{"compound": "Co3IrSi8", "space_group": "Cmmm", "method": "SevenNet-l3i5 (machine-learned potential)", "Voigt–Reuss–Hill shear modulus [GPa]": 25.57, "Young's modulus E in the Hill approximation [GPa]": 72.96}
{"compound": "Mg₂ZnO₃", "space_group": "No. 12", "system": "-3% biaxial strain parallel to (001)", "method": "rigid-ion Morse (force field)", "mean atomic volume [Å^3/atom]": 9.0}
{"compound": "CuRuCoNi", "space_group": "No. 216", "method": "PET-OMat-S (machine-learned potential)", "elastic constant C11 [GPa]": 132.1, "elastic constant C12 [GPa]": 150.8, "elastic constant C44 [GPa]": 108.7}
{"compound": "carbon", "system": "2D slab, -1% in-plane uniaxial strain perpendicular to the shortest lattice vector", "method": "DFT (PBEsol)", "minimum optical phonon frequency ω_min at the Γ point (imaginary modes negative) [1/cm]": 874.0}
{"compound": "GeSi₂N₄", "space_group": "No. 6", "system": "under 10 GPa", "method": "AM05", "calculated electronic band gap [eV]": 4.12}
{"compound": "wurtzite beryllium selenide", "space_group": "No. 186", "system": "-1.5% biaxial strain parallel to (0001)", "method": "GW (G₀W₀@PBE)", "calculated smallest valence-to-conduction band gap at the same k-point [eV]": 5.502, "experiment": "unstrained BeSe (zincblende, F-43m): smallest direct gap = 5.5 eV (direct gap at zone centre)"}
{"compound": "ordered GaP₀.₆As₀.₄", "space_group": "No. 160", "method": "GFN1-xTB (tight binding)", "elastic constant C44 [GPa]": 31.87, "isotropic Poisson ratio (VRH)": 0.267, "empirical Vickers hardness estimate [GPa]": 5.306, "longitudinal sound velocity vl (polycrystalline) [km/s]": 5.095, "polycrystalline transverse sound velocity [km/s]": 2.871, "Debye temperature (elastic) [K]": 334.2}
{"compound": "In₄Al₂B₂Sb₃As₅", "space_group": "No. 6", "method": "PET-OMAD-S+D3(BJ) (machine-learned potential)", "minimum optical phonon frequency ω_min at the Γ point (imaginary modes negative) [1/cm]": 37.91}
{"compound": "ordered Hf₀.₂₅Zr₀.₅Ti₀.₂₅O₂", "space_group": "No. 21", "system": "uniaxial [001] strain of -1.6%", "method": "DFT (PBEsol)", "minimum optical phonon frequency ω_min at the Γ point (imaginary modes negative) [1/cm]": 86.76}
{"compound": "ordered Ba₀.₅Sr₀.₅Hf₀.₅Zr₀.₅O₃", "space_group": "No. 216", "system": "+2% biaxial strain parallel to (001)", "method": "r2SCAN meta-GGA", "strain energy Es [meV per atom]": 12.59, "mean in-plane stress σ∥ (positive = tensile) [GPa]": 6.985}
{"compound": "HfN", "space_group": "P63/mmc", "method": "PET-MAD-S 1.6 (machine-learned potential)", "mean atomic volume [Å^3/atom]": 11.5, "experiment": "HfN (Fm-3m): volume = 11.53 Å³/atom (diffraction)"}
{"compound": "Mn2Ni", "space_group": "P4/nmm", "method": "optB86b-vdW", "formation energy from the elements [eV/atom]": 0.00}
{"compound": "CuAl", "space_group": "No. 227", "method": "DFT (PBEsol)", "mean atomic volume [Å^3/atom]": 13.4, "experiment": "CuAl (C2/m): volume = 14.03 Å³/atom (diffraction)"}
{"compound": "zinc blende gallium mononitride", "method": "GW (G₀W₀@PBE)", "calculated smallest valence-to-conduction band gap at the same k-point [eV]": 2.896, "experiment": "band gap = 3.28 eV (zincblende)"}
{"compound": "Pb₂ZnTe₃", "space_group": "No. 139", "system": "under 2 GPa", "method": "r2SCAN meta-GGA", "a [Å]": 4.463, "cell parameter along the c axis [Å]": 18.22, "mass density [g cm⁻³]": 7.893, "mean NN distance [Å]": 2.876, "shortest bond length from Te to its first coordination sphere [Å]": 2.711, "longest Te–neighbour distance in the first coordination sphere [Å]": 3.155}
{"compound": "Ni₃Sn₂Bi₂", "space_group": "No. 8", "system": "uniaxial [100] strain of +2%", "method": "PET-OMat-S (machine-learned potential)", "mean atomic volume [Å^3/atom]": 19.9}
{"compound": "CaZrO₂I₂", "space_group": "No. 99", "system": "under 1 GPa", "method": "HSE06@PBE", "calculated smallest valence-to-conduction band gap at the same k-point [eV]": 3.626}
{"compound": "BaAl₂RuO₆", "space_group": "No. 155", "method": "MACE-MPA-0 (machine-learned potential)", "remark": "without LO-TO splitting", "maximum zone-center phonon frequency (no LO-TO splitting) [1/cm]": 777}
{"compound": "HfTaC₂", "space_group": "No. 166", "method": "DFT (PBEsol)", "formation energy from the elements [eV/atom]": -0.90}
{"compound": "HfSnO4", "space_group": "Cmmm", "system": "+0.8% biaxial strain in the (100) plane", "method": "DFT (PBE)", "effective mass of electrons [m₀]": 0.32}
{"compound": "Si2CGe", "space_group": "Cm", "system": "+2.4% uniaxial strain along [100]", "method": "PET-OMAD-S (machine-learned potential)", "mean atomic volume [Å^3/atom]": 15.2}
{"compound": "PtNi3Al4", "space_group": "Pm", "system": "+1% uniaxial strain along [010]", "method": "DFT (PBE)", "mean atomic volume [Å^3/atom]": 13.1}
{"compound": "lutetium sesquioxide", "space_group": "No. 164", "method": "HSE06 hybrid DFT", "calculated smallest valence-to-conduction band gap at the same k-point [eV]": 5.956, "experiment": "Lu2O3 (Ia-3): band gap = 5.79 eV (optical spectra)"}
{"compound": "Ni4B6O15", "space_group": "R3", "method": "PBE+U", "a [Å]": 12.03, "cell parameter along the c axis [Å]": 6.652}
{"compound": "In₂AlP₃", "space_group": "No. 156", "system": "uniaxial [0001] strain of +1.6%", "method": "HSE06 hybrid DFT", "calculated electronic band gap [eV]": 1.77}
{"compound": "elemental selenium", "space_group": "No. 152", "method": "PET-OMat-S+D3(BJ) (machine-learned potential)", "elastic constant C44 [GPa]": 29.98, "isotropic Poisson ratio (VRH)": 0.254, "longitudinal sound velocity vl (polycrystalline) [km/s]": 2.940, "polycrystalline transverse sound velocity [km/s]": 1.689, "Debye temperature (elastic) [K]": 190.3, "experiment": "C44 = 18.3 GPa (at room temperature, on a single crystal), Poisson's ratio = 0.27 (from measured elastic constants, ultrasonic), longitudinal speed of sound = 3350 m/s (293 K), Debye temperature = 152 K; Se (amorphous): transverse speed of sound = 0.96 km/s (290 K)"}
{"compound": "MoReTe4", "system": "sheet, +2.4% uniaxial strain along a shortest lattice vector, other dimensions held", "method": "PET-OMAD-S (machine-learned potential)", "strain energy Es [meV per atom]": 4.646, "σ2D (uniaxial, tensile positive) [N/m]": 1.824}
{"compound": "FeCrSiGe", "space_group": "No. 4", "system": "+0.5% biaxial strain parallel to (100)", "method": "MACE-MPA-0 (machine-learned potential)", "mean atomic volume [Å^3/atom]": 12.5}
{"compound": "NbRuCoAl", "space_group": "No. 99", "system": "ε_biax = -2.4% in the (001) plane, all other strains zero", "method": "DFT (PBEsol)", "remark": "doubtful", "longest Co–neighbour distance in the first coordination sphere [Å]": 3.009}
{"compound": "CaCoNiAs2", "space_group": "I-4m2", "system": "+2% biaxial strain in the (110) plane, other dimensions held", "method": "DFT (PBEsol)", "DOS near EF (about ±0.2 eV) [states/eV per atom]": 0.799, "spin polarisation near the Fermi level [%]": -29.85, "maximum spin magnetic moment on a single atom [μ_B]": 0.644, "strain energy Es [meV per atom]": 7.108, "mean in-plane stress σ∥ (positive = tensile) [GPa]": 3.503}
{"compound": "dipotassium hexachlorotungstate", "space_group": "No. 225", "system": "under 1 GPa", "method": "SCAN", "Fermi-level density of states [states/eV per atom]": 1.181}
{"compound": "InGaAl4N6", "space_group": "Cm", "system": "-1.5% uniaxial strain along [010]", "method": "SevenNet-l3i5 (machine-learned potential)", "strain energy Es [meV per atom]": 2.141, "σ_uniaxial (tensile > 0) [GPa]": -3.963}